Computed values

Calculations on BaPd2Se3 (space group P212121, No. 19) with r2SCAN meta-GGA yield a V/N of 26.9 A^3/atom.

With r2SCAN meta-GGA, we obtain for SrLaNiSn (space group Pnma, No. 62) a V/N of 28.3 A^3/atom.

Calculations on Zn2(AsO4)(OH) (space group P-1, No. 2) with r2SCAN meta-GGA yield a V/N of 11.5 A^3/atom. When Zn2(AsO4)(OH) (P-1) is measured, the volume is 11.64 Å³/atom (diffraction).

With r2SCAN meta-GGA, we obtain for Nb4Si3P5 (space group P-42m, No. 111) a V/N of 15.1 A^3/atom.

Calculations on Zr2Ga (space group P63/mmc, No. 194) with r2SCAN meta-GGA yield a V/N of 20.0 A^3/atom. Experimentally, Zr2Ga (I4/mcm) has a volume of 20.39 Å³/atom (diffraction).

Calculations on Sr2Sn (space group Fm-3m, No. 225) with r2SCAN meta-GGA yield a V/N of 42.8 A^3/atom. As measured, Sr2Sn (Pnma) has a volume of 37.94 Å³/atom (diffraction).

With r²SCAN+rVV10, we obtain for BaSnN2 (space group P212121, No. 19) a V/N of 18.2 A^3/atom.

Calculations on YAu3 (space group I4/mmm, No. 139) with r2SCAN meta-GGA yield a V/N of 19.9 A^3/atom.

With r2SCAN meta-GGA, we obtain for Zr3V2MnGe3 (space group Pmmn, No. 59) a V/N of 17.2 A^3/atom.

Calculations on Sc2WB3 (space group Cmcm, No. 63) with r2SCAN meta-GGA yield a V/N of 11.9 A^3/atom.

With r2SCAN meta-GGA, we obtain for KLaTe2 (space group R-3m, No. 166) a V/N of 39.3 A^3/atom. In experiments on it, the volume is 38.36 Å³/atom (diffraction).

Calculations on BiTi6S13Cl (space group P1, No. 1) with HSE06+D3 yield a V/N of 19.2 A^3/atom.

With r2SCAN meta-GGA, we obtain for TaNi5Pb2 (space group I4/mmm) a V/N of 16.9 A^3/atom.

With r2SCAN meta-GGA, we obtain for Ir19Al16Si26 (space group C2, No. 5) a V/N of 15.1 A^3/atom.

With r²SCAN+U, we obtain for ScRhMo2O8 (space group Immm, No. 71) a V/N of 11.2 A^3/atom.

Calculations on rhombohedral LaGaO3 (space group R-3c, No. 167) with r2SCAN meta-GGA yield a V/N of 11.8 A^3/atom. Experimentally, it has a volume of 11.91 Å³/atom (diffraction).

Calculations on Hg6Cd11SnSe6S12 (space group P1, No. 1) (no spin) with r²SCAN+rVV10 yield a V/N of 26.3 A^3/atom.

With r2SCAN meta-GGA, we obtain for ZrFe3 (space group R-3m, No. 166) a V/N of 14.2 A^3/atom.

With r2SCAN meta-GGA, we obtain for KMo4C14S8 (space group P3, No. 143) a V/N of 16.2 A^3/atom.

With r²SCAN+rVV10, we obtain for PbLa2Sb2Te3 (space group P4/nmm) a V/N of 31.7 A^3/atom.

Calculations on WAlCN (space group P63mc) with r2SCAN meta-GGA yield a V/N of 9.4 A^3/atom.

Calculations on ordered NiGa0.5Al0.5 (space group Fm-3m, No. 225) with r2SCAN meta-GGA yield a V/N of 11.8 A^3/atom.

Calculations on Mg5Si3 (space group P63/m, No. 176) with DFT (PBEsol) yield a V/N of 19.1 A^3/atom.

With r2SCAN meta-GGA, we obtain for Ti5C3O2 (space group C2/m, No. 12) a V/N of 10.0 A^3/atom.